Task: estimate the DFT-HSE06 result for a neutral Ti vacancy (site 2 of 3) in zirconium titanium carbide ZrTi<sub>5</sub>C<sub>6</sub> in C2/m (pure-element reservoirs, 36-atom supercell) (remark: doubtful: it includes the strain energy of another functional's geometry).
Answer: defect formation energy 10.04 eV

Q: What does DFT-HSE06 give for Ga at the B position (9-fold site) in zirconium niobium boride ZrNbB<sub>2</sub> in C2 (substitution level 1/14)?
A: The density of states within about 0.4 eV of the Fermi level is 0.296 states/eV per atom.

Q: What does vdW-DF-cx+SOC give for a (001) film of Fe<sub>3</sub>Pt<sub>2</sub> intermetallic (~9 Å slab cut parallel to {100} of the cubic parent structure, with Co occupying the outermost Fe sites)?
A: The work function is 4.89 eV.

Q: What does PET-OMAD-S (machine-learned potential) give for the yttrium scandium indium telluride YSc<sub>2</sub>In<sub>3</sub>Te<sub>6</sub> in C2/m?
A: The volume is 30.1 Å³/atom.

Q: What does HISS give for the (110) facet of magnesium zinc oxide MgZn<sub>2</sub>O<sub>3</sub> in C222<sub>1</sub> (12.9 Å slab)?
A: The computed band gap is 3.81 eV.
Experimentally, MgZn2O3 (alloy, P63mc) has a band gap of 3.99 eV (film, optical transmission).

Q: What does DFT (LDA) give for a neutral O vacancy (site 2 of 3) in potassium tantalum niobium oxide K<sub>2</sub>TaNbO<sub>6</sub> in Imm2 (pure-element reservoirs, 30-atom supercell) (remark: doubtful: it includes the strain energy of another functional's geometry)?
A: The defect formation energy is 6.35 eV.

Task: estimate the DFT-PBEsol result for Pd at the Ta position in A15 Ta<sub>3</sub>Au in Pm-3n (substitution level 1/24).
Answer: density of states within about 0.4 eV of the Fermi level 0.975 states/eV per atom

Task: estimate the DFT-PBEsol result for K substituting for Ca (site 1 of 2) in Ca3V2O8 in C2/m (16.7% K).
Answer: net spin moment of the cell 1 μB and largest spin moment on one atom 0.148 μB

Q: What does TPSS give for a neutral Al-on-Ti antisite in TiAl<sub>2</sub> intermetallic in Pmmn (aluminum-rich, 24 atoms/cell) (remark: doubtful: it includes the strain energy of another functional's geometry)?
A: The defect formation energy is -0.47 eV.

Task: estimate the DFT-HSE06 result for a neutral Ni vacancy (14-fold site) in RuPt2Ni2Al5 in P4mm (40-atom cell, from the pure elements) (remark: doubtful: it includes the strain energy of another functional's geometry).
Answer: defect formation energy 1.45 eV

Task: estimate the DFT-PBEsol result for the (11-20) facet of Ru<sub>2</sub>Co<sub>3</sub>Ni intermetallic in P3m1 (6.5 Å slab).
Answer: density of states within about 0.2 eV of the Fermi level 1.362 states/eV per atom, spin polarisation near the Fermi level -41.03 % and largest spin moment on one atom 1.934 μB

Q: What does DFT-HSE06 give for the (11-20) facet of Sc<sub>4</sub>RhAu<sub>2</sub>Ag intermetallic in R-3m (9.4 Å slab)?
A: The computed band gap is 0.00 eV.

Q: What does HSEsol give for the (110) surface of Nb6CP2 in C2/m (6.3 Å film) (remark: doubtful: it includes the strain energy of another functional's geometry)?
A: The surface energy is 3.03 J/m2.

Q: What does PET-OMat-S (machine-learned potential) give for the manganese boride Mn<sub>3</sub>B<sub>2</sub> in P4/mbm?
A: The lowest optical phonon at the zone centre (negative if imaginary) is 200.4 cm⁻¹.

Task: estimate the DFT-PBEsol result for Pb at the Ba position (11-fold site) in Ba<sub>2</sub>PN<sub>3</sub> in P-1 (substitution level 1/12).
Answer: substitution energy 2.86 eV

Task: estimate the DFT-r2SCAN result for Si<sub>4</sub>PN<sub>3</sub> in C2/m (remark: doubtful: the gap is so narrow that the bands may be inverted).
Answer: hole mass (harmonic mean over directions) 0.314 m_e

Task: estimate the r²SCAN+rVV10 result for the (100) surface of Mg3MnO4 in I4/mmm (6.4 Å film) (remark: not the ground state).
Answer: ionization energy 2.58 eV

Q: What does DFT-PBEsol give for the rubidium lithium cobalt chloride Rb<sub>2</sub>LiCoCl<sub>6</sub> in P-3m1?
A: The energy of formation is -1.50 eV/atom.

Q: What does DFT-r2SCAN give for the (110) surface of ScRhCuAl in F-43m (6.5 Å film)?
A: The density of states within about 0.2 eV of the Fermi level is 0.577 states/eV per atom.

Q: What does rev-vdW-DF2 give for the (10-10) facet of Cu4LaSc in P6/mmm, no. 191 (14.6-Å-thick slab)?
A: The density of states within about 0.2 eV of the Fermi level is 0.683 states/eV per atom.

Q: What does DFT-HSE06 give for the (110) facet of silver chloride AgCl in P4<sub>2</sub>/mnm (22.5 Å slab) (remark: doubtful: the cells may differ in a second way, such as a distortion that only some of them made, so their differences needn't come from the stated change)?
A: The computed band gap is 2.44 eV.
When bulk AgCl (Fm-3m) is measured, the band gap is 3.0 eV.

Task: estimate the DFT-HSE06 result for the Sc<sub>5</sub>AsSe<sub>4</sub> (100) surface in Immm (3.8 Å slab).
Answer: computed band gap 0.00 eV

Task: estimate the PET-MAD-S 1.6 (machine-learned potential) result for a neutral Te vacancy (site 3 of 5) in Sn<sub>2</sub>Ge<sub>4</sub>SeTe<sub>5</sub> in Pm (pure-element reservoirs, 24-atom supercell).
Answer: defect formation energy 1.49 eV

Q: What does DFT-r2SCAN give for Ba<sub>2</sub>CuZn<sub>7</sub> intermetallic in P-4m2 (remark: doubtful: the k-mesh, or the interpolation on it, may be too coarse)?
A: The lattice constant a is 4.462 Å and the lattice constant c is 10.92 Å.

Task: estimate the r²SCAN+SOC result for the (10-10) surface of Pt2Pd7 in P-62m (19.7 Å film).
Answer: density of states within about 0.2 eV of the Fermi level 1.788 states/eV per atom

Q: What does r²SCAN+rVV10 give for the palladium copper bromide PdCuBr<sub>6</sub> in C2/m (remark: doubtful: it includes the strain energy of another functional's geometry)?
A: The energy of formation is -0.53 eV/atom.

Q: What does DFT-HSE06 give for Nb<sub>6</sub>IrSn intermetallic in Pm-3?
A: The density of states within about 0.4 eV of the Fermi level is 0.767 states/eV per atom.

Task: estimate the PET-MAD-S 1.6 (machine-learned potential) result for ZrTa<sub>5</sub>Ru<sub>8</sub>Ga<sub>2</sub> intermetallic in P2/m.
Answer: energy of formation -0.55 eV/atom

Q: What does DFT-HSE06 give for the (11-20) facet of AgZn<sub>2</sub>Ga intermetallic in R3m (7.3 Å slab) (remark: doubtful: it includes the strain energy of another functional's geometry)?
A: The surface energy is 0.75 J/m2.

Task: estimate the r²SCAN-L result for Fe substituting for W in WTi2VC4 in R-3m (1 in 4) (remark: doubtful: it includes the strain energy of another functional's geometry).
Answer: substitution energy 1.27 eV

Task: estimate the DFT-HSE06 result for La substituting for Sr in SrYZn2Ga2 in C2/m (1 in 4).
Answer: density of states within about 0.4 eV of the Fermi level 0.338 states/eV per atom

Q: What does DFT-HSE06 give for the (010) facet of platinum boride Pt<sub>2</sub>B in Fddd (4.3 Å slab)?
A: The work function is 5.73 eV.